In experiments on LaGaO3 (Pnma), the volume is 11.78 Å³/atom (diffraction). CHGNet 0.3.0+D3(BJ) (machine-learned potential) predicts that orthorhombic LaGaO3 (Pnma) has a volume of 12 Å³ per atom.

Experiment gives unstrained CSi (3C, F-43m) a smallest direct gap of 6.0 eV (298 K). GFN1-xTB (tight binding) predicts that CSi (P3m1, trigonal) (+3% biaxial strain in (11-20), no Poisson relaxation) has a calculated smallest direct gap of 2.822 eV.

When CO2 (Pa-3) at ambient pressure is measured, the volume is 14.82 Å³/atom (150 K, diffraction). PET-OMAD-S+D3(BJ) (machine-learned potential) gives CO2 (R-3c, rhombohedral) (P = 3 GPa) a volume of 12 Å³ per atom.

WC gives Cu2SSe3SiZn (Cm, monoclinic) ((001) plane strained biaxially by +1.6%) a volume of 20 Å³ per atom.

GGA-PBEsol predicts that MgCu2SbS4 (I-42m) has an elastic constant C33 of 85.46 GPa, an elastic constant C44 of 4.95 GPa, a Poisson's ratio (Hill average) of 0.432, a longitudinal speed of sound in a polycrystal of 4.544 km/s, a transverse speed of sound in a polycrystal of 1.574 km/s and an elastic Debye temperature of 193.6 K.

rVV10 gives HfSe6Ti2 (R-3, rhombohedral) a lowest optical phonon at the zone centre (negative if imaginary) of 63.39 cm⁻¹.

As measured, unstrained AlN (wurtzite, P63mc) has a band gap of 6.28 eV (300 K). HSE06 gives AlN (Fm-3m, cubic) (+1% biaxial strain in (001), no Poisson relaxation) a calculated band gap of 5.8 eV.

HSE06 predicts that GaIrMgSr (R3m, rhombohedral) (in the SrMgNiGa lattice) has a calculated band gap of 0.0 eV.

PET-OMat-S (machine-learned potential) gives Ga2InP3 (I-4m2, tetragonal) a volume of 23 Å³ per atom.

MACE-MPA-0 (machine-learned potential) predicts that Cu4PdSb (F-43m, cubic) has a lowest optical phonon at the zone centre (negative if imaginary) of 53.43 cm⁻¹.

HISS gives Cd6SSeTe4 (P3m1, trigonal) a calculated band gap of 0.0 eV.

PET-MAD-S 1.6 (machine-learned potential) gives AsCNbTi (P6_3mc, hexagonal) a lowest optical phonon at the zone centre (negative if imaginary) of 108.2 cm⁻¹.

r²SCAN gives GaPt2SbZr2 (I-42d, tetragonal) (P = 4 GPa) a lowest optical phonon at the zone centre (negative if imaginary) of 101.5 cm⁻¹.

GGA-PBEsol predicts that pyrite-type OsSe2 has a bulk modulus of 182 GPa.

HSE06 predicts that AlAsCdS (R3m, rhombohedral) has a calculated band gap of 2.2 eV.

In the lab, HgO (Imm2) shows a volume of 16.13 Å³/atom (diffraction). SevenNet-l3i5 (machine-learned potential) predicts that HgO (P6_3mc, hexagonal) (remark: doubtful) has a volume of 18 Å³ per atom.

SevenNet-l3i5+D3(BJ) (machine-learned potential) gives K2Na2O4Si (C2/m, monoclinic) a lowest optical phonon at the zone centre (negative if imaginary) of -277.5 cm⁻¹.

HSE06+BSE gives AlGaO3 (R3m, rhombohedral) a refractive index at 589 nm with excitons of 1.959.

As measured, CoZr2 (I4/mcm) has a volume of 18.62 Å³/atom (diffraction). EAM (force field) predicts that CoZr2 (I4/mmm, tetragonal) has a volume of 18 Å³ per atom.

GGA-PBEsol predicts that BInP2 (R3m, rhombohedral) has a bulk modulus of 86 GPa.

Measurements on unstrained O4SnW (Pnna) find a volume of 13.65 Å³/atom (diffraction). GGA-PBEsol gives alpha-O4SnW ((001) plane strained biaxially by +1.5%) a volume of 14 Å³ per atom.

SevenNet-0 (machine-learned potential) predicts that Cl2I2K2Mg (I4/mmm, tetragonal) has a bulk modulus of 18 GPa.

HSEsol predicts that FeGaSn (F-43m, cubic) (remark: not the ground state; doubtful) has a bulk modulus of 124 GPa.

r²SCAN predicts that In2LaPdSi (Imm2, orthorhombic) has a density of states within about 0.2 eV of the Fermi level of 0.245 states/eV per atom.

r2SCAN+rVV10 predicts that GeSb4Se7 (P-3m1, trigonal) (+3% [1-100]/[0001] shear strain) has a calculated band gap of 0.2 eV.

r²SCAN predicts that BiNa2Se4Y (P2/m, monoclinic) (remark: without LO-TO splitting) has a highest zone-center phonon of 203 cm⁻¹.

TM predicts that AlNbO4 (Cmmm) has an electron effective mass of 0.88 electron masses.

GW (G0W0 from PBE) gives BaLiP (P-6m2, hexagonal) a calculated band gap of 1.1 eV.

DD-r2SCANH gives H6RuSr2 (Fm-3m, cubic) a calculated band gap of 4.7 eV.

r2SCAN+D3(BJ)-ATM predicts that AlAs2Ga3P2 (Fmm2, orthorhombic) (+5.4% [010]/[001] shear strain) has a mean electronic relative permittivity of 9.684 and a long-wavelength refractive index (mean over directions) of 3.112.

r²SCAN predicts that Cd2HfO4 (C2/m, monoclinic) ((001) plane strained biaxially by +2.25%) has a volume of 14 Å³ per atom.

evGW0@PBEsol gives Ba2O5RbTa (Immm, orthorhombic) (+1.6% biaxial strain in (010), no Poisson relaxation) a calculated band gap of 4.7 eV.